We ran r²SCAN+U on Ba2NiMoO6 (P-3m1) and found that its computed lowest direct bandgap is 2.39 eV.

We ran DFT-HSE06 on HgSiO3 (Pnma) and found that its computed lowest direct bandgap is 4.46 eV.

Experiment gives Na0.5Bi0.5TiO3 (alloy, R3c) an optical gap of 3.03 eV (ceramic, UV-visible). We ran DFT-HSE06 on NaBiTi2O6 (#36) and found that its computed lowest direct bandgap is 4.08 eV.

We ran DFT-HSE06 on cobaltite (CoAsS) and found that its computed lowest direct bandgap is 2.12 eV.

We ran DFT-HSE06 on Mg5CdAs4 (P3m1) and found that its computed lowest direct bandgap is 1.36 eV.

We ran DFT-HSE06 on ThSeBr2 (#12) and found that its computed lowest direct bandgap is 2.77 eV.

When Rb2HoIO6 (Fm-3m) is calculated with DFT-PBE (remark: 4f levels left out), the computed lowest direct bandgap is 1.76 eV.

We ran r²SCAN+U on Cs2CaCoO4 (#82) and found that its computed lowest direct bandgap is 2.05 eV.

We ran r²SCAN+rVV10 on GaRuO4 (I41md) and found that its computed lowest direct bandgap is 0.13 eV.

Experimentally, Ba2PbO4 (I4/mmm) has an optical gap of 1.45 eV (from a Tauc plot, at an unstated temperature, by diffuse reflectance, on a powder). When Ba2PbO4 (#138) is calculated with DFT-HSE06, the computed lowest direct bandgap is 2.49 eV and the computed E_g^SOC is 2.46 eV.

When Ni3Mo2O8(TeO3) (#12) is calculated with r²SCAN+U, the computed lowest direct bandgap is 3.00 eV.

When Ta2O3Cl4 (#12) is calculated with DFT-HSE06, the computed lowest direct bandgap is 4.30 eV.